Computed values

[PET-OMAD-S (machine-learned potential)] rutile SnO2: volume = 12.2 Å³ per atom; vs experiment: volume 11.92 Å³/atom (diffraction)
[rev-vdW-DF2] ScGe2SbS5 in P3m1 (remark: doubtful): electron effective mass = 0.77 electron masses
[PBE] Si2C3 in I-4m2: computed band gap = 1.17 eV
[PBE+U] FeAgLiO2 in C2/c: magnetic moment = 0.00 μB per atom
[r2SCANh] PbGe2Te3 in Immm: computed smallest direct gap = 0.911 eV
[PBEsol] NiPt2TiSi4 in Pm, +2% biaxial strain in the (010) plane, other dimensions held: density of states within about 0.2 eV of the Fermi level = 0.596 states/eV per atom, mean in-plane stress, positive in tension = 6.877 GPa
[PBE] Bi2VSr in I4/mmm: density of states within about 0.2 eV of the Fermi level = 0.474 states/eV per atom, spin polarisation near the Fermi level = 62.68 %, largest spin moment on one atom = 3.089 μB
[rev-vdW-DF2] SnMoS4 in P3m1: formation energy = -0.53 eV per atom
[PBE] ZrSiSe in P4/nmm, on the lattice of ZrSiS: bulk modulus = 161 GPa; vs experiment: ZrSiSe (tetragonal P4/nmm): bulk modulus 80 GPa (298 K, Birch-Murnaghan fit, B0' = 16, high-pressure synchrotron XRD)
[HSE06@PBE] alpha-quartz SiO2: computed band gap = 7.79 eV; vs experiment: band gap 9.0 eV (quartz, approximate)
[PBEsol] rock salt YSb in Fm-3m, on the lattice of YBi: mean distance to the nearest neighbour = 3.119 Å, mean distance from the Sb site to its 6 nearest neighbours = 3.119 Å
[PBEsol] Pb3SnRu2O9 in P4/mmm, +0.5% biaxial strain in the (110) plane: volume = 12.7 Å³ per atom
[PBEsol] 3R-AgNiO2 in R-3m: density of states within about 0.2 eV of the Fermi level = 0.577 states/eV per atom, mean Fermi velocity = 2.491 10⁵ m/s, spin polarisation near the Fermi level = 60.34 %, largest spin moment on one atom = 0.595 μB; vs experiment: AgNiO2 (2H hexagonal, charge-ordered sqrt3 x sqrt3 cell, P6322): ordered moment 1.522 μB (for Ni, 4 K, neutron powder diffraction)
[PBE] GaInSc2O6 in R3, -2.25% biaxial strain in the (0001) plane, other dimensions held: electron effective mass = 0.52 electron masses
[PBE] CrPbO3 in Pm-3m (remark: not the ground state): bulk modulus = 178 GPa; vs experiment: bulk modulus 59 GPa (cubic perovskite, low-pressure phase, 298 K, equation-of-state fit with pressure derivative fixed at 4, high-pressure XRD)
[r2SCAN] pyrochlore Hf2Y2O7, -1% uniaxial strain along [001]: energy relative to the unstrained cell = 1.175 meV/atom, uniaxial stress, positive in tension = -2.760 GPa
[LDA] ReMoS3Se, free-standing 2D crystal, +1.5% uniaxial strain along a shortest lattice vector: density of states within about 0.2 eV of the Fermi level = 0.513 states/eV per atom
[Stillinger-Weber (force field)] ZnTe in P63mc: volume = 28.4 Å³ per atom; vs experiment: ZnTe (F-43m): volume 28.22 Å³/atom (diffraction)
[LAK] ScInN2 in R-3m, +2% biaxial strain in the (10-10) plane, other dimensions held: computed band gap = 2.35 eV
[RPBE] BiCd2Cl in R3m, on the lattice of Hg2BiCl (remark: doubtful): mean Fermi velocity = 3.023 10⁵ m/s
[GW (G₀W₀@LDA)] Na2Te in Fm-3m: computed band gap = 3.27 eV
[LDA] Li2ClBr in P3m1: volume = 20.9 Å³ per atom
[PBEsol] Al2SrGeO6 in P4/mmm, at 2 GPa: lattice constant a = 3.730 Å, lattice constant c = 7.380 Å, density = 5.017 g/cm³, mean distance to the nearest neighbour = 1.998 Å, mean distance from the Al site to its 6 nearest neighbours = 1.859 Å
[r2SCAN] body-centered tetragonal ZnO: computed smallest direct gap = 1.191 eV; vs experiment: ZnO (adamantine, P63mc): band gap 3.3 eV (300 K)
[LDA] Si5C7 in Amm2 (remark: doubtful: it includes the strain energy of another functional's geometry): formation energy = 0.73 eV per atom
[MACE-MPA-0 (machine-learned potential)] ZnMg2O3 in P-3m1: formation energy = -2.37 eV per atom
[r2SCAN+D3(BJ)-ATM] BiTaK2O6 in Fm-3m: electron effective mass = 0.27 electron masses
[GFN1-xTB (tight binding)] MoSSe in P-3m1 (remark: doubtful: it relaxed to a cell whose proportions differ from the given one's by over 8%): lowest optical phonon at the zone centre (negative if imaginary) = 18.67 cm⁻¹
[LDA] YBe2N2Cl in P-6m2, -0.8% biaxial strain in the (0001) plane (remark: doubtful): hole mass (harmonic mean over directions) = 1.091 m_e
[PBEsol] BiLiO3 in R-3c, -3% biaxial strain in the (0001) plane: energy relative to the unstrained cell = 15.63 meV/atom, mean in-plane stress, positive in tension = -6.912 GPa
[r2SCAN] SnSi2Ge3 in Cc: lattice constant a = 7.007 Å, lattice constant b = 12.16 Å, lattice constant c = 6.997 Å, density = 4.635 g/cm³, mean distance to the nearest neighbour = 2.432 Å, β of the conventional cell = 109.2 °
[PBE] Al2Ga3N2As3 in R3m, -1.5% uniaxial strain along [0001]: density of states within about 0.2 eV of the Fermi level = 0.082 states/eV per atom, energy relative to the unstrained cell = 2.149 meV/atom, uniaxial stress, positive in tension = -2.469 GPa